- InGa2N3 (Cmc21), (100) surface, 14.9 Å film: PBE+D3(BJ) theoretical bandgap energy 1.20 eV
- ordered W0.4Mo0.6 (C2/m, no. 12), (100) facet, 19.2-Å-thick slab: DFT (PBE) D(E) averaged from about 0.2 eV below to about 0.2 eV above EF 0.678 states/eV per atom
- SnBiSbTe4 (R3m, no. 160): rev-vdW-DF2 V/N 33.4 Å³ per atom
- ordered In0.4Ga0.4Al0.2P (Imm2, no. 44), (010) facet, 4.0-Å-thick slab: optB88-vdW theoretical minimum direct energy gap 1.695 eV
- γ-LiBO₂, Zn incorporated on the B sublattice, 12.5% Zn: DFT-LDA theoretical widest gap in the density of states around EF 6.156 eV, theoretical ε(lowest unoccupied) − ε(highest occupied) 0.084 eV [experimental value: undoped LiBO2 (P21/c): optical gap 7.56 eV (vacuum-UV transmission cutoff)]
- PtPd2 (I4/mmm): MACE-MPA-0 (machine-learned potential) V/N 15.5 Å³ per atom
- Pt3Se4Te2 (P3m1, no. 156), nanosheet, 1-layer-thick film: DFT (r2SCAN) (remark: doubtful: it includes the strain energy of another functional's geometry) ΔHf -0.39 eV/atom
- MgAg (R-3m, no. 166), (11-20) facet, 8.9-Å-thick slab: DFT-LDA average nearest-neighbor distance 2.759 Å, extent of the slab's atomic coordinates along the surface normal 7.691 Å, minimum interatomic distance 2.664 Å
- sodium thioarsenate (Na3AsS4) (P-421c, no. 114), (001) facet, 18.0-Å-thick slab: DFT (PBE) average nearest-neighbor distance 2.458 Å, extent of the slab's atomic coordinates along the surface normal 17.11 Å, minimum interatomic distance 2.192 Å
- YSc2InN4 (I-4m2, no. 119), Zr at the Sc position (Zr_Sc) (site 1 of 2), site fraction 1/8: DFT (PBE) lattice parameter a 4.682 Å, unit cell dimension c 9.374 Å, ⟨dNN⟩ (dopant site, 6-fold coordination) 2.272 Å, relative change in volume per atom 0.530 %
- SnSeS (Imma, no. 74): revPBE+D3(BJ) (remark: doubtful: it includes the strain energy of another functional's geometry) ΔHf -0.51 eV/atom
- ordered Ga0.2Al0.8As (I-4, no. 82): DFT (PBEsol) lattice parameter a 8.978 Å, unit cell dimension c 5.678 Å, volumetric mass density 4.008 g cm⁻³, average nearest-neighbor distance 2.458 Å, As–neighbour distance averaged over the 4 closest atoms 2.459 Å
- ZnSiPAs (R3m, no. 160), (11-20) facet, 9.7-Å-thick slab: DFT (PBE) γ_surf 0.41 J m-2
- tungsten disulphide (WS2), nanosheet: hybrid DFT (HSE06) ionization energy 6.14 eV
- ordered AlAs0.5Sb0.5 (R3m, no. 160), (11-20) facet, 4.2-Å-thick slab: DFT-LDA conduction band minimum below the vacuum level 3.73 eV
- Sb2SeTe2, nanosheet: PBE+D3(BJ) (remark: doubtful) ionization energy 4.84 eV
- B2 TiRu (Pm-3m, no. 221): DFT (r2SCAN) D(E) averaged from about 0.2 eV below to about 0.2 eV above EF 0.233 states/eV per atom, mean Fermi velocity ⟨vF⟩ 6.861 10⁵ m/s
- Sr2ScVO6 (I4/m, no. 87): SevenNet-l3i5 (machine-learned potential) V/N 12.6 Å³ per atom
- Ni2GeSi (Pmm2), (110) surface, 4.5 Å film: MACE-MPA-0 (machine-learned potential) γ_surf 0.82 J m-2
- In2AlAs2Sb (Imm2, no. 44), (100) facet, 4.3-Å-thick slab: SevenNet-l3i5+D3(BJ) (machine-learned potential) γ_surf 0.57 J m-2
- BaSrBiCl (P4/mmm, no. 123), (110) facet, 9.9-Å-thick slab: PBE+D3(BJ) (remark: doubtful: it includes the strain energy of another functional's geometry) γ_surf 0.36 J m-2
- Ta2VSi3C6 (P3m1), N substituting for C (next to 3 Si and 1 V), 16.7% N: DFT (PBE) lattice parameter a 3.166 Å, unit cell dimension c 16.29 Å, ⟨dNN⟩ (dopant site, 4-fold coordination) 1.939 Å, relative change in volume per atom -1.310 %
- ordered Sn0.25Ge0.75S0.5Se0.5 (Pm, no. 6), neutral S self-interstitial (S_i), 32-atom supercell: r²SCAN+rVV10 (remark: doubtful: the k-points may have missed a band edge, or a crossing of bands) theoretical widest gap in the density of states around EF 1.114 eV, theoretical ε(lowest unoccupied) − ε(highest occupied) 1.114 eV
- HfSSe (P21/m, no. 11), nanosheet, 3-layer-thick film: r²SCAN+D3(BJ) ionization energy 6.15 eV
- gallium orthophosphate (GaPO4) (C2221, no. 20), (110) facet, 9.9-Å-thick slab: PBE+D3 (remark: doubtful: it includes the strain energy of another functional's geometry) γ_surf 0.93 J m-2
- ordered K2.5Na0.5Sb (P3m1, no. 156): PBE0@PBE theoretical bandgap energy 1.43 eV
- RuPdSi2 (P21), (001) surface, 4.7 Å film: DFT (PBE) conduction band minimum below the vacuum level 4.76 eV
- CoPd2Ni (Pmm2), (110) surface, 10.6 Å film: DFT (PBEsol) D(E) averaged from about 0.2 eV below to about 0.2 eV above EF 1.212 states/eV per atom, spin polarisation of the electronic states near the Fermi level -69.86 %, maximum site-projected spin moment 2.033 μ_B
- ordered Si0.5Ge0.25Sn0.25 (P3m1, no. 156), Bi at the Sn position (Bi_Sn), site fraction 1/9: DFT (PBEsol) energy of substitution 0.90 eV
- TiSiC2 (P3m1, no. 156), Sb at the Si position (Sb_Si) (site 1 of 2), site fraction 1/8: DFT (PBE) theoretical widest gap in the density of states around EF 0.994 eV, theoretical ε(lowest unoccupied) − ε(highest occupied) 0.000 eV
- arsenic(III) iodide (AsI3) (R-3, no. 148): DFT-LDA highest zone-center phonon frequency of the computed cell 207.9 cm-1
- TaSi5C6 (P3m1, no. 156): GFN1-xTB (tight binding) elastic constant C44 74.80 GPa, νH 0.271